crystal  space group  system  functional  remark  result  observed
Al2 Ru3 Ti1  -  film with its surfaces parallel to the (010) planes, film thickness ~13 Å, {110}-oriented with respect to the parent cubic axes, Ge in place of the outermost Al  HSE03  doubtful  workfunction 4.62 eV  -
Ca2Ni6GeC  R-3m  Ag substituting for Ni, 1 in 24  HISS  -  DOS near EF (about ±0.4 eV) 0.334 states/eV per atom  -
Br2 F1 Y1  #194  -  r2SCAN+D3(BJ)  -  average volume per atom 23.8 Å³/atom  -
ordered TaW0.5Mo0.5  #216  neutral V(Mo), 32-atom supercell  MS1  -  DOS near EF (about ±0.4 eV) 0.777 states/eV per atom  -
Ti5NbCo6  Immm  (010) surface, 9.7 Å film  GGA-PBEsol  -  workfunction 4.40 eV  -
Al3BN2P2  P3m1  (11-20) surface, 8.2 Å film  r2SCAN+D3(BJ)-ATM  -  surface energy per unit area 0.77 J/m²  -
La2 O1 S2  -  film with its surfaces parallel to the (010) planes, approximately 8 Å thick, indexed in the ordered unit cell, with Te on the outermost S sites  DFT-LDA  -  valence band maximum below the vacuum level 4.45 eV  -
PrMnSi  P4/nmm  -  HISS  -  DOS near EF (about ±0.2 eV) 0.481 states/eV per atom; spin polarization near the Fermi level -20.28 %; maximum local spin moment 3.692 μ_B  PrMnSi (Pmmn): ordered moment = 2.86 μB (for Mn, 2 K, neutron powder diffraction)
Hf2 S4 Se2 Ta1  #164  P(S) (site 2 of 2), substituted fraction x = 1/16  r2SCAN meta-GGA  -  DOS near EF (about ±0.4 eV) 0.253 states/eV per atom  -
Co1 Ni4 Pd1 (11-20) surface  #156  3.8 Å thick film  r2SCAN meta-GGA  -  magnetic moment 0.93 μB/atom  -
TiGe  -  (001) film, about 9 Å thick, with Hf for the outermost Ti  HSE06 hybrid DFT  -  workfunction 3.64 eV  -
C4 Ta1 Ti4  #87  neutral V(Ta), 36-atom cell, chemical potentials of the pure elements  MACE-MPA-0 (machine-learned potential)  -  ΔEf 4.27 eV  -
ordered Zr1.5Ti1.5Au  #25  neutral V(Au) (site 2 of 2), 32-atom supercell  HSE06 hybrid DFT  -  DOS near EF (about ±0.4 eV) 0.688 states/eV per atom  -
Ag1 C2 Li1 (11-20) surface  #187  7.5 Å thick film  PET-OMAD-S (machine-learned potential)  -  surface energy per unit area 0.18 J/m²  -
Hf3 N7 Ti2 Zr2 (1 0 0) surface  #12  9.8 Å thick film  HSE06 hybrid DFT  -  theoretical VBM–CBM gap 0.00 eV  -
In5 Pd1 Zr1  #123  -  DFT-LDA  -  DOS near EF (about ±0.4 eV) 0.491 states/eV per atom  -
Ni5Ge  -  (100) film, about 11 Å thick  GGA-PBEsol  -  a 3.549 angstrom; lattice parameter b 4.937 angstrom; average nearest-neighbor distance 2.402 angstrom; separation of the outermost nuclei along the surface normal 9.613 angstrom  -
Ir1 Ti2  #139  neutral Ir(Ti), Ir-rich case, periodic cell with 27 atoms  MS-PBEl  doubtful: it includes the strain energy of another functional's geometry  ΔEf -0.56 eV  -
ordered W0.5Mo0.5S2  -  neutral S(Mo) in a sheet, 24-atom supercell  HSEsol  -  theoretical largest energy gap near the Fermi level 0.775 eV; theoretical electronic gap between occupied and empty levels 0.667 eV  -
Ba1 Mg2 Sn2 (1 0 0) surface  #129  9.7 Å thick film  r2SCAN+rVV10  -  workfunction 3.56 eV  -
Ba1 Lu2 O4  #141  -  SG4  -  theoretical largest energy gap near the Fermi level 2.767 eV; theoretical electronic gap between occupied and empty levels 2.767 eV  -
CaHgI2  R-3m  -  WC  doubtful: it relaxed to a cell whose proportions differ from the given one's by over 8%  theoretical smallest valence-to-conduction band gap at the same k-point 2.684 eV  -
Ba2SrCa  F-43m  -  HSE06 hybrid DFT  doubtful: it includes the strain energy of another functional's geometry  enthalpy of formation 0.02 eV atom⁻¹  -
Ni5 Ta1  #216  neutral Ni(Ta), 24-atom supercell  GGA-PBEsol  doubtful  net μ_spin per cell 0.554 μ_B; maximum local spin moment 0.176 μ_B  -
SrPuO4  R-3m  (11-20) surface, 5.8 Å film  r2SCAN meta-GGA  doubtful  DOS near EF (about ±0.2 eV) 0.311 states/eV per atom; spin polarization near the Fermi level 100 %  -
In1 Nb6 S8  #143  neutral V(S) (site 2 of 4), 30-atom cell, chemical potentials of the pure elements  PET-OMAD-S (machine-learned potential)  -  ΔEf 3.46 eV  -
Ba2LaO3  Immm  -  HSE06 hybrid DFT  -  DOS near EF (about ±0.2 eV) 0.232 states/eV per atom  -
In1 Pt2 Sb1 Sr1 (1 0 0) surface  #11  9.4 Å thick film  HSE12s+SOC  doubtful: it includes the strain energy of another functional's geometry  surface energy per unit area 0.77 J/m²  -
Al3 C3 Hf4 Nb2  #15  neutral H(i), 24-atom cell, chemical potentials of the pure elements  r2SCAN meta-GGA  -  ΔEf -0.52 eV  -
AgInS2  Pna21  (100) surface, 7.0 Å film  GGA-PBEsol  -  valence band maximum below the vacuum level 5.87 eV  -
Al1 Mg4 Sn1  #123  Zn(Al), substituted fraction x = 1/4  HSE06 hybrid DFT  -  DOS near EF (about ±0.4 eV) 0.278 states/eV per atom  -
Al4 Cu1 Ni2 Pt1  #47  Mn(Ni) (site 2 of 2), substituted fraction x = 1/8  GAM  -  DOS near EF (about ±0.4 eV) 0.377 states/eV per atom  -